Simulation summary

Within GLLB-SC, cubic cesium silver yttrium chloride (Cs₂AgYCl₆) (Fm3̄m) is found to have a calculated smallest direct gap of 6.985 eV.
monoclinic tin sesquioxide (P2₁/c) (on the lattice of Pb2O3) was studied in HSE06@PBE, where its calculated band gap Eg equals 1.83 eV.
hexagonal iron tantalum sulfide (FeTaS₄) (P6̄m2) (+3% biaxial strain in the (0001) plane, other dimensions held) was studied in PBE+D3(BJ), where its average distance from each atom to its closest neighbor equals 2.390 Å, its shortest Ta nearest-neighbour distance equals 2.475 Å and its maximum distance from Ta to its first-shell neighbors equals 2.475 Å.
Within DFT (PBE), cubic tantalum arsenide (Fm3̄m) is found to have an E_form of 0.03 eV/atom.
Within DFT (PBEsol), rhombohedral Ta-Mn-Al compound Ta₃Mn₃Al₂ (R3m) (on the lattice of V3Mn3Al2) is found to have a net spin moment of 0.00 μB/atom.
6H-ZnSe (P63mc) (-1.5% uniaxial strain along [1-100]) was studied in HSE06+D3(BJ), where its calculated band gap Eg equals 2.50 eV. Measurements on unstrained ZnSe (F-43m) find a band gap of 2.67 eV (300 K, direct).
trigonal AlB₅N₄Sb₂ (P3m1) was studied in r2SCAN+rVV10, where its calculated band gap Eg equals 0.00 eV.
rhombohedral mercury zinc tin oxide (HgZnSn₂O₆) (R3) (+2.4% biaxial strain in the (0001) plane) was studied in PET-OMAD-S (machine-learned potential), where its average volume per atom equals 12.6 Å3/atom.
GaAl2N2As (P3m1) was studied in DFT (PBEsol), where its E_form equals -0.67 eV/atom.
Within DFT-LDA, K2Sn2AsSb (P3m1) (remark: doubtful: the gap is so narrow that the bands may be inverted) is found to have a mh* (harmonic average over directions) of 0.291 m_e.
trigonal Pd-Ni compound PdNi₂ (P3̄m1) was studied in DFT (PBEsol), where its average volume per atom equals 12.0 Å3/atom.
trigonal Mg₂Cu₄S₃Se₃ (P3m1) was studied in r2SCAN meta-GGA, where its E_form equals -0.58 eV/atom.
Within DFT (PBE), BaSi (Cmcm) (remark: doubtful: it includes the strain energy of another functional's geometry) is found to have an E_form of -0.43 eV/atom. In experiments on it, the formation enthalpy is -100.2 kJ/mol (powder, Knudsen effusion vapour pressures).
Within SevenNet-0 (machine-learned potential), rhombohedral SbScAl₂O₆ (R3) is found to have a VRH shear modulus G of 75.71 GPa, a Hill-averaged Young's modulus of 192.7 GPa, an elastic modulus C11 of 287.2 GPa, an elastic modulus C12 of 127.5 GPa, an elastic modulus C13 of 64.53 GPa and an elastic modulus C33 of 214.4 GPa.
Within DFT-LDA, HgPbBi2 (P4/mmm) is found to have a density of states within about 0.2 eV of the Fermi energy of 0.499 states/eV per atom and a mean Fermi velocity ⟨vF⟩ of 10.24 10⁵ m/s.
Within DFT (PBE), monoclinic tungsten molybdenum silicide (W₂MoSi₆) (C2/m) is found to have an average volume per atom of 13.6 Å3/atom.